Task: estimate the r²SCAN result for Ga4In6KO16Tl (#10).
Answer: V/N 12.5 A^3/atom

Task: estimate the r²SCAN result for Mg23Sc4 (#216).
Answer: V/N 23.2 A^3/atom

Task: estimate the r²SCAN result for Mg2RuAl (P4mm).
Answer: V/N 17.1 A^3/atom

Q: What does r²SCAN+rVV10 give for LiInSeS (C2/m)?
A: The V/N is 23.9 A^3/atom.

Task: estimate the r²SCAN result for AlLa2O6Rh (#11).
Answer: V/N 11.7 A^3/atom

Q: What does r²SCAN+rVV10 give for IrK4LiSn9 (#107)?
A: The V/N is 34.8 A^3/atom.

Task: estimate the r²SCAN+rVV10 result for Cd2LiTe4Tl (#121).
Answer: V/N 34.1 A^3/atom

Task: estimate the HSE result for O30S19SeZr25 (#79).
Answer: V/N 13.1 A^3/atom

Task: estimate the r²SCAN result for LiHg10Zn6RuO18 (P1).
Answer: V/N 14.8 A^3/atom

Q: What does r²SCAN give for ReTi2 (#139)?
A: The V/N is 16.0 A^3/atom.

Q: What does r²SCAN+U give for AlCoCs4Fe4Ge6O24 (#2)?
A: The V/N is 17.5 A^3/atom.

Q: What does r²SCAN give for calcium thiosilicate (Ca2SiS4) (#227)?
A: The V/N is 22.5 A^3/atom.

Measurements on ScVO4 (I41/amd) find a volume of 11.79 Å³/atom (296 K, diffraction).
Q: What does r²SCAN give for scheelite scandium vanadate?
A: The V/N is 10.4 A^3/atom.

Q: What does r²SCAN+U give for cobalt aluminate (CoAl2O4) (#227)?
A: The V/N is 9.5 A^3/atom.

Task: estimate the r²SCAN result for GeMgPbS4 (#82).
Answer: V/N 23.9 A^3/atom

Task: estimate the r²SCAN+rVV10 result for CNb2Sn2 (#166).
Answer: V/N 17.4 A^3/atom

Task: estimate the HSE06+D3 result for ordered Ge0.1Si0.9 (#160).
Answer: V/N 19.8 A^3/atom

Task: estimate the r²SCAN result for Co3Pd4Rh2 (#63).
Answer: V/N 13.6 A^3/atom

Q: What does r²SCAN give for RbNaCuP (Pmmn)?
A: The V/N is 24.7 A^3/atom.

Q: What does r²SCAN give for Ni4Pd (Immm)?
A: The V/N is 11.5 A^3/atom.

Q: What does r²SCAN+rVV10 give for F54S3Sb20 (#1)?
A: The V/N is 16.3 A^3/atom.

Task: estimate the r²SCAN+rVV10 result for MgBeCl4 (Cmcm).
Answer: V/N 20.4 A^3/atom

Experimentally, LuNi4 (P3112) has a volume of 13.92 Å³/atom (diffraction).
Task: estimate the r²SCAN result for LuNi4 (P3112).
Answer: V/N 13.1 A^3/atom

Q: What does r²SCAN give for AgAlBLiS4 (#82)?
A: The V/N is 18.2 A^3/atom.

Task: estimate the r²SCAN result for ordered CuIn0.5Ga0.5Se2 (#31).
Answer: V/N 23.1 A^3/atom

Task: estimate the r²SCANh result for GePt31S32 (#38).
Answer: V/N 18.6 A^3/atom

Task: estimate the r²SCAN+rVV10 result for wurtzite-derived zinc antimony nitride.
Answer: V/N 12.8 A^3/atom

Task: estimate the r²SCAN result for BaTi15C12O6 (P-31m).
Answer: V/N 11.5 A^3/atom

Task: estimate the r²SCAN result for CuPtSi2 (#11).
Answer: V/N 14.3 A^3/atom

Task: estimate the r²SCAN result for Cd2Li3NbO6 (#70).
Answer: V/N 10.8 A^3/atom

Experimentally, B2Cu3O6 (P-1) has a volume of 10.25 Å³/atom (diffraction).
Task: estimate the r²SCAN+U+rVV10 result for B2Cu3O6 (#65).
Answer: V/N 9.8 A^3/atom

Q: What does r²SCAN give for Al2I3P (#122)?
A: The V/N is 32.6 A^3/atom.